DFT results

Ba$_2$AlSbO$_6$ (#123) by PBEsol => energy of formation -2.5 eV/atom
10H-SiC (#156), -1% uniaxial strain along [1-100] by PBE => mean electron mass 0.49 m_e; vs measured: unstrained SiC (α, P63mc): electron mass = 0.6 m_e (averaged effective mass)
Hg2ZnSe3 (I-4m2) by PBEsol (remark: without LO-TO splitting) => top optical phonon 199 cm-1
ordered Hf$_{0.25}$Zr$_{0.5}$Ti$_{0.25}$Se$_2$ (#160), at 2 GPa by PBEsol => lattice constant a 4.881 Å, lattice constant c 35.16 Å, density 7.146 g/cm³, mean distance to the nearest neighbour 2.621 Å, shortest distance from Se to its first shell of neighbours 2.507 Å, longest distance from Se to its first shell of neighbours 2.899 Å
InBeN (#14) by vdW-DF2 (remark: doubtful: it includes the strain energy of another functional's geometry) => energy of formation -0.4 eV/atom
Hf$_2$TiN$_3$ (#15) by PBE => density of states within about 0.4 eV of the Fermi level 0.379 states/eV per atom, energy relative to the Immm order -0.656 meV/atom
ordered W$_{0.75}$Mo$_{0.25}$Se$_2$, ultrathin sheet, on the lattice of W3MoS8 by PW91 => electron affinity 3.7 eV
GaP (R-3m), +2% biaxial strain in the (11-20) plane by PBEsol (remark: doubtful) => mean electronic relative permittivity 13.07, long-wavelength refractive index (mean over directions) 3.615; vs measured: unstrained GaP (F-43m): refractive index = 3.3 (at 650 nm); unstrained GaP (zincblende, F-43m): electronic permittivity = 9 (298 K)
anatase HfO$_2$ (#141), +0.5% biaxial strain in the (001) plane by LDA (remark: doubtful) => hole mass (harmonic mean over directions) 1.046 m_e
PdNiB2 (Pmn21) by PBEsol => volume 9 Å³/atom
ordered Hf$_{0.25}$Zr$_{0.25}$Ti$_{0.5}$O$_2$ (#21) by PBEsol => volume 13 Å³/atom
ordered Ge$_{0.25}$Si$_{0.75}$ (#31), +1.5% biaxial strain in the (001) plane by GFN1-xTB (tight binding) => volume 23 Å³/atom
NbC (F-43m), -0.75% uniaxial strain along [111] by r2SCAN => density of states within about 0.2 eV of the Fermi level 0.443 states/eV per atom, mean Fermi velocity 5.839 10⁵ m/s, energy relative to the unstrained cell 0.563 meV/atom, uniaxial stress, positive in tension -1.604 GPa
LaRu$_3$Si$_2$ (#191), -2.4% biaxial strain in the (0001) plane by LAK => calculated band gap 0.0 eV; vs measured: unstrained LaRu3Si2 (phase not stated): band gap = 0 eV (a metal, no gap)
tetragonal NaNbO$_3$ (#127), +1% biaxial strain in the (100) plane, other dimensions held by PBEsol (remark: doubtful) => hole mass (harmonic mean over directions) 1.647 m_e
WMo$_5$N$_6$ (#12), +1.12% shear strain between [100] and [001] by WC => calculated band gap 0.0 eV
ordered MgGe$_{0.5}$Si$_{0.5}$O$_3$ (#146) by MACE-MPA-0 (machine-learned potential) => shear modulus (Hill average) 105.6 GPa, Young's modulus (Hill average) 263.9 GPa, elastic constant C11 372.1 GPa, elastic constant C12 131.6 GPa, elastic constant C13 70.49 GPa, elastic constant C33 309.6 GPa
Fe$_7$Ni (#12) by PET-OMat-S (machine-learned potential) => volume 11 Å³/atom
TaNb$_2$C$_3$ (#164) by PET-OMAD-S (machine-learned potential) => lowest optical phonon at the zone centre (negative if imaginary) 98.15 cm⁻¹
ordered Sc$_{0.5}$In$_{0.5}$N (#123), +3% uniaxial strain along [001] by PBEsol => energy relative to the unstrained cell 6.940 meV/atom, uniaxial stress, positive in tension 6.159 GPa
CoRhAl$_2$ (#44) by PBE => volume 13 Å³/atom
BiTe (#225) by PBE => density 8.122 g/cm³, mean distance to the nearest neighbour 3.252 Å, lattice constant a 6.505 Å, mean distance from the Bi site to its 6 nearest neighbours 3.252 Å; vs measured: a = 6.47 Å (halite, 298 K); BiTe (tsumoite, P-3m1): density = 8.16 g/cm³ (measured specific gravity)
MnFe$_2$Ni$_9$ (#123), -0.8% biaxial strain in the (001) plane by PET-OMat-S (machine-learned potential) => volume 11 Å³/atom
GaAlAs2 (R3m), -2.4% biaxial strain in the (0001) plane by PBEsol => volume 22 Å³/atom
ZrGeSi$_2$O$_8$ (#10), -1% biaxial strain in the (100) plane by PBE => calculated smallest direct gap 1.434 eV
TaSnS$_2$Se$_2$ (#156) by r2SCAN+rVV10 => density of states within about 0.2 eV of the Fermi level 0.445 states/eV per atom
WCo (#187), on the lattice of WRu by PBEsol => lowest optical phonon at the zone centre (negative if imaginary) 122.1 cm⁻¹
cubic VFeSb by PBEsol => volume 16 Å³/atom
CoAsP (#4), -3.6% biaxial strain in the (001) plane, other dimensions held by PBE (remark: doubtful) => mean in-plane stress, positive in tension -16.55 GPa
Sn$_3$N$_4$ (#220) by PBEsol (remark: doubtful: the gap is so narrow that the bands may be inverted) => mean electron mass 0.09 m_e
zinc-blende CdS, +1.5% biaxial strain in the (111) plane by SevenNet-l3i5 (machine-learned potential) => volume 27 Å³/atom; vs measured: unstrained CdS (F-43m): volume = 24.81 Å³/atom (diffraction)
TiTaSi$_4$ (#22), at 12 GPa by PBE => longest distance from Ti to its first shell of neighbours 3.162 Å, change in volume -6.301 %